Computed values

[harmonic phonons (r²SCAN+U, with PBEsol+U's Born charges)] Sr₂CrO₃Cl (space group P4/nmm): lowest ω_opt(Γ) (r2SCAN+U, < 0 if imaginary) = 57 1/cm, highest zone-centre mode frequency from r²SCAN+U, neglecting LO–TO splitting = 668 1/cm, min ωph(q) over cell-doubling q (r2SCAN+U, < 0 if imaginary) = 29 1/cm, frequency of the most unstable phonon mode from r²SCAN+U (negative, or 0 if all modes are stable) = 0 1/cm, maximum phonon frequency ω_max calculated with r²SCAN+U = 710 1/cm, centroid of the r2SCAN+U phonon DOS = 275 1/cm
[r²SCAN+rVV10] CuIn2AsTe2 (space group Cm): formation energy = -0.32 eV/atom
[HSE06] Ag₂CdGeTe₂Se₂ (space group C2), temperature: 300: κL along the highest-κL direction (BTE, HSE06, 300 K) = 1.01 W/m-K, average isotopically pure lattice thermal conductivity at 300 K (BTE, HSE06) = 0.93 W/m-K, fraction of the scattering of heat-carrying phonons arising from four-phonon (4ph) processes in an HSE06 Boltzmann transport calculation at 300 K = 25.4 %, phonon mean free path at 50% cumulative lattice thermal conductivity at 300 K (BTE, HSE06) = 46.4 nm, a-axis lattice thermal conductivity at 300 K (BTE, HSE06) = 0.83 W/m-K, phononic thermal conductivity κph parallel to the crystallographic b axis at 300 K from the BTE at the HSE06 level = 0.96 W/m-K
[strained cells' levels (r²SCAN, without spin-orbit coupling)] 2H β-GaSe: deformation potential constant E1 for electrons = 3.1 eV
[r²SCAN] La₃BiS₆ (space group R-3): r2SCAN phonon thermal conductivity in the a direction at 300 K from Boltzmann transport theory = 2.69 W/m-K, b-axis lattice thermal conductivity at 300 K from the Boltzmann transport equation with r2SCAN = 2.69 W/m-K, lattice thermal conductivity along the c axis at 300 K (BTE, r2SCAN) = 2.40 W/m-K, thermal-conductivity-weighted median phonon mean free path at 300 K from r2SCAN BTE calculations = 73.2 nm, direction-averaged phonon thermal conductivity of the isotopically pure crystal at 300 K from the Boltzmann transport equation with r2SCAN = 2.59 W/m-K, 4-phonon to total scattering rate ratio for heat-carrying modes (phonon BTE, r2SCAN, 300 K) = 5.3 %
[r²SCAN+rVV10] CaPtP (space group Pmc2₁): cell volume per atom = 19.5 Å3/atom
[r²SCANh] Ga2VO4 (space group Imma): maximum on-site magnetic moment = 2.15 μB, magnetization = 0.00 T
[G0W0 with the Bethe-Salpeter equation (from r²SCAN)] alpha-Li₃BN₂ (remark: estimated for the indirect exciton, with the direct one at 5.48 eV): calculated optical band gap (G0W0-BSE) = 4.95 eV
[HSE06] SrTiN₂ (space group P4/nmm): calculated band gap Eg = 1.99 eV; vs experiment: band gap 1.63 eV (polycrystal, optical absorption edge)
[the Boltzmann equation for a metal (on r²SCAN's electron-phonon coupling, with PBEsol's spin-orbit correction)] Ti₂ReHg (space group Fm-3m), spin-orbit: if heavy: phonon contribution to the electrical resistivity at 300 K = 30.79 micro-ohm cm, r2SCAN electron-phonon resistivity at 300 K in the lowest-resistivity direction, including any SOC correction = 30.79 micro-ohm cm, ρ_max/ρ_min over directions (r2SCAN, SOC-corrected where applicable) = 1.00, electron λ_mfp (300 K, r2SCAN, any SOC correction applied) = 5.2 nm, r2SCAN Drude scattering time τ of electrons at 300 K, including any SOC correction = 15.1 fs, r2SCAN resistivity of a square wire of width 8 nm at 300 K, including any spin-orbit correction = 49.4 micro-ohm cm
[r²SCAN] Mg₃Se₂S (space group Cc): crystallographic density Dx = 2.92 g/cm³, energy above the convex hull of competing phases = 17 meV/atom, cohesion energy = 3.71 eV/atom
[HSE06] AlSb (space group F-43m): formation energy = -0.29 eV/atom; vs experiment: formation enthalpy -50.2 kJ/mol
[r²SCAN+rVV10] SmIrSb (space group Pnma), (210) surface: E_surf = 1.39 J m⁻²
[r²SCAN+rVV10] Tl₃VSe₄ (space group I-43m), (1 1 0) slab: ionization energy = 5.37 eV
[r²SCAN, from the Fermi surface] Ta₂V₃Ge (space group P6₃/mmc): ⟨ωp⟩ = 3.14 eV
[HSE06] ordered Sc₁.₅In₀.₅N (space group P6₃/mmc) (remark: without scattering by electrons; metallic, and in good metals electrons carry most of the heat; the lattice part leaves out scattering by electrons, so may be too high): Wiedemann–Franz estimate of the electron thermal conductivity in r2SCAN at 300 K = 41.00 W/m-K, a-axis lattice thermal conductivity at 300 K (BTE, HSE06) = 16.89 W/m-K, phononic thermal conductivity κph parallel to the crystallographic b axis at 300 K from the BTE at the HSE06 level = 16.89 W/m-K, HSE06 lattice thermal conductivity κ_lat in the c direction at 300 K from the phonon Boltzmann equation = 7.75 W/m-K, average isotopically pure lattice thermal conductivity at 300 K (BTE, HSE06) = 13.86 W/m-K, κL along the highest-κL direction (BTE, HSE06, 300 K) = 16.89 W/m-K